rhombohedral Cs₃Na₃CdBr₈ (R-3m, rhombohedral) by r2SCAN + spin-orbit coupling → spin splitting of the valence band 0.00 meV, valence-band spin-splitting constant 0.00 eV Å, magnitude of the conduction-band spin splitting 0.00 meV, conduction band spin splitting parameter αc 0.00 eV Å
rhombohedral AgIn₄SbSe₈ (R3m, rhombohedral) by r2SCAN+rVV10 → antimony 5s band centre (filled states only, Fermi level at zero) -8.00 eV, Sb 5p PDOS per atom integrated over occupied states 2.4, Se 4p PDOS per atom integrated over occupied states 4.6, selenium 4p band centre (filled states only, Fermi level at zero) -2.84 eV
orthorhombic Sr₂CrN₃ (Cmcm, orthorhombic) by r2SCAN meta-GGA → single-crystal elastic constant C44 61.6 GPa, single-crystal elastic constant C55 48.0 GPa, single-crystal elastic constant C66 26.1 GPa
orthorhombic Yb₃O₄Br (Cmcm, orthorhombic) by r2SCAN meta-GGA → effective valence band density of states (300 K) 1.8e+20 cm^-3, E(VB) − E(VB−1) in the spin channel of the valence-band maximum 0.00 eV, energy separation between the spin-up and spin-down valence-band maxima 0.50 eV
InGaF4 (C2/m) by r2SCAN + spin-orbit coupling → spin splitting of the valence band 0.00 meV, valence-band spin-splitting constant 0.00 eV Å, magnitude of the conduction-band spin splitting 0.00 meV, conduction band spin splitting parameter αc 0.00 eV Å
monoclinic Sr₃Co₂NbO₉ (C2, monoclinic) by HSE06 hybrid DFT → computed band gap Eg 1.23 eV
monoclinic Mg₂PtSi₂ (C2/m, monoclinic) by r2SCAN meta-GGA → interband ε2 at 0.5 eV 54, interband ε2 at 0.75 eV 28, interband ε2 at 1 eV 20, interband ε2 at 1.25 eV 15, interband ε2 at 1.5 eV 15, interband ε2 at 2 eV 16
monoclinic La₄BCl₄ (C2/m, monoclinic) by r2SCAN+rVV10 → ħω_p 2.23 eV, square root of the mean-square Fermi velocity 3.48 ×10⁵ m/s, ρ0 × λ 35.6 ×10⁻¹⁶ Ω m², minimum plasma energy ħω_p 1.45 eV, largest principal value of ωp 3.11 eV, resistivity × MFP along the best axis 18.5 ×10⁻¹⁶ Ω m²
orthorhombic YPaS₃ (Pnma, orthorhombic) by HSE06 hybrid DFT → computed band gap Eg 0.00 eV
Ba6Sb3O2 (I4/mmm) by r2SCAN+rVV10 → magnetic moment 0.00 μB per atom
tetragonal In₄AsSe₃ (I4/mmm, tetragonal) by r2SCAN+rVV10 → energy width ΔE of the hyperbolic window 0.00 eV, mean ε2 over 800–2500 nm (interband only, no Drude term) 4.7
monoclinic MgCrP₄O₁₂ (C2/c, monoclinic) by r2SCAN+U → electron band mass 2.20 m_0
orthorhombic CaTi₃O₇ (Pnma, orthorhombic) by r2SCAN + spin-orbit coupling → spin splitting of the valence band 0.00 meV, valence-band spin-splitting constant 0.00 eV Å, magnitude of the conduction-band spin splitting 0.00 meV, conduction band spin splitting parameter αc 0.00 eV Å
monoclinic K₂Na₂Sm₄Ta₂O₁₃ (C2/c, monoclinic) by r2SCAN meta-GGA → energy offset between the first and second valence bands 0.00 eV
tetragonal ordered LaZn₂Ge₁.₅Si₀.₅ (P-4m2, tetragonal) by r2SCAN meta-GGA → bulk resistivity times mean free path along the axis where the product is largest 122 ×10⁻¹⁶ Ω m²
orthorhombic Y₄ZnAl₃ (Imm2, orthorhombic) by r2SCAN meta-GGA → mean atomic volume 25.0 A^3/atom
tetragonal In₂Se (I4₁/amd, tetragonal) by r2SCAN+rVV10 → bulk resistivity times mean free path along the axis where the product is largest 45.2 ×10⁻¹⁶ Ω m²
YRhGe2 (R-3m) by r2SCAN meta-GGA → Y 4d PDOS per atom integrated over occupied states 2.2, yttrium 4d band centre (filled states only, Fermi level at zero) -2.76 eV, Rh 4d PDOS per atom integrated over occupied states 8.4, rhodium 4d band centre (filled states only, Fermi level at zero) -2.82 eV, Ge 4s PDOS per atom integrated over occupied states 1.3, germanium 4s band centre (filled states only, Fermi level at zero) -9.11 eV
Nb4NiRh4 (I4/mmm) by r2SCAN meta-GGA → mean ε2 over 800–2500 nm (interband only, no Drude term) 49
triclinic Cs₂CdCr₄O₁₄·2H₂O (P-1, triclinic) by r2SCAN meta-GGA → single-crystal elastic constant C11 30.1 GPa, single-crystal elastic constant C12 13.8 GPa, single-crystal elastic constant C13 18.7 GPa, single-crystal elastic constant C22 35.2 GPa, single-crystal elastic constant C23 20.8 GPa, single-crystal elastic constant C33 46.8 GPa
TaMnCo4 (F-43m) by r2SCAN meta-GGA → single-crystal elastic constant C11 267 GPa, single-crystal elastic constant C12 165 GPa, single-crystal elastic constant C44 114 GPa
orthorhombic Fe₆NiPt (Cmmm, orthorhombic) by r2SCAN meta-GGA → electronic density of states at the Fermi level N(EF) 0.54 per eV per atom
monoclinic Na₂PbHfCl₈ (P2/m, monoclinic) by r2SCAN+rVV10 → electron DOS effective mass 5.6 m_0, electron effective density of states (Nc) at 300 K 3.3e+20 cm^-3, energy separation to the next conduction band 0.17 eV, hole effective mass 0.80 m_0, valence band DOS mass 2.5 m_0, effective valence band density of states (300 K) 9.9e+19 cm^-3
tetragonal SrPdPtGa₂ (P4/nmm, tetragonal) by r2SCAN meta-GGA → energy width ΔE of the hyperbolic window 0.00 eV, mean ε2 over 800–2500 nm (interband only, no Drude term) 44
orthorhombic Rb₂Co₂O₃ (Pnma, orthorhombic) by r2SCAN+U shifted to the HSE06 gap → photon energy at which the direct absorption coefficient reaches 1 μm⁻¹ 3.48 eV, computed onset–gap separation (E_onset − E_gap) 0.69 eV, photon energy at which the direct absorption coefficient reaches 10 μm⁻¹ 4.11 eV, 589 nm absorption coefficient due to k-conserving transitions 0.00 per μm, limiting efficiency of a 0.5-micrometre-thick solar cell based on the direct absorption spectrum 1.8 %
triclinic C₄₀H₂₄CuN₆O₆ (P-1, triclinic) by r2SCAN+rVV10 → mean atomic volume 10.5 A^3/atom
tetragonal BaTa₂As₂ (I4/mmm, tetragonal) by r2SCAN meta-GGA → bulk resistivity times mean free path along the axis where the product is largest 36.6 ×10⁻¹⁶ Ω m²
tetragonal Co₈In (I4/mmm, tetragonal) by r2SCAN meta-GGA → abs. cross section per particle volume (small sphere in water, 400–700 nm) 16 μm²/μm³, abs. cross section per particle volume (small sphere in water, 700–1350 nm) 3.9 μm²/μm³
monoclinic Cs₂Ti₂O₅ (C2/m, monoclinic) by HSE06 hybrid DFT → computed band gap Eg 5.17 eV
tetragonal ZnCN₂ (I-42d, tetragonal) by HSE06 hybrid DFT → computed band gap Eg 4.90 eV [measured: band gap 4.32 eV (indirect gap)]
tetragonal BaPtGaSn₂ (I4mm, tetragonal) by r2SCAN meta-GGA → formation enthalpy -0.74 eV/atom
tetragonal Sc₅Ag₄Ga (P4/mmm, tetragonal) by r2SCAN meta-GGA → interband ε2 at 3 eV 9.1, interband ε2 at 5 eV 7.3